DFT (PBE) gives Cd₂Pb₃Se₂Te₃ (space group Cm) a hole mass (harmonic mean over directions) of 0.682 m_e.
DFT (PBE) predicts that Ga-I (+1.2% (100) biaxial strain) (remark: without LO-TO splitting) has a highest zone-center phonon of 219 cm-1. When unstrained Ga (Cmce) is measured, the highest zone-centre phonon is 246 cm⁻¹ (Raman scattering).
mBJ predicts that OTe₅Zn₆ (space group P31m) has a theoretical smallest direct gap of 1.119 eV.
DFT (PBEsol) gives wurtzite SiGe (space group P63mc) a bulk modulus of 81 GPa.
DFT (PBEsol) gives ordered Ba₀.₅Sr₀.₅Si₂ (space group I-4m2) (+0.75% (001) biaxial strain) a density of states within about 0.2 eV of the Fermi level of 0.300 states/eV per atom, an energy relative to the unstrained cell of 0.872 meV/atom and a mean in-plane stress, positive in tension of 0.802 GPa.
DFT (PBE) gives a freestanding sheet of AuBr (in-plane strain: -1%, biaxial) a mean distance to the nearest neighbour of 2.493 Å, a height between the outermost atoms of 4.017 Å, a shortest distance from Br to its first shell of neighbours of 2.493 Å and a longest distance from Br to its first shell of neighbours of 2.493 Å.
SevenNet-l3i5 (machine-learned potential) predicts that CCd₄F₄ (space group I4/mmm) has a shear modulus (Hill average) of 20.70 GPa, a Young's modulus (Hill average) of 57.24 GPa, an elastic constant C11 of 114.2 GPa, an elastic constant C12 of 53.56 GPa, an elastic constant C13 of 64.84 GPa and an elastic constant C33 of 148.5 GPa.
DFT (PBEsol) predicts that SbAlP2 (space group R3m) has a volume of 25.3 Å³/atom.
DFT (PBE) predicts that AgAu (space group R-3m) has a density of states within about 0.2 eV of the Fermi level of 0.284 states/eV per atom, a mean Fermi velocity of 13.26 10⁵ m/s, a shear modulus (Hill average) of 25.28 GPa, a Young's modulus (Hill average) of 70.65 GPa, a Poisson's ratio (Hill average) of 0.397 and a longitudinal speed of sound in a polycrystal of 3.232 km/s.
r2SCAN meta-GGA gives Pb2NbZrO6 (space group P4/mmm) (+2% biaxial strain in the (001) plane, other dimensions held) a density of states within about 0.2 eV of the Fermi level of 0.374 states/eV per atom, an energy relative to the unstrained cell of 13.64 meV/atom and a mean in-plane stress, positive in tension of 7.394 GPa.
DFT (PBE) predicts that GeO₃Sn (space group I4/m) (at 0.5 GPa) has a volume of 17.0 Å³/atom.
DFT (PBEsol) gives Ba₂O₉SrTi₃ (space group Amm2) (remark: doubtful) a hole mass (harmonic mean over directions) of 1.152 m_e.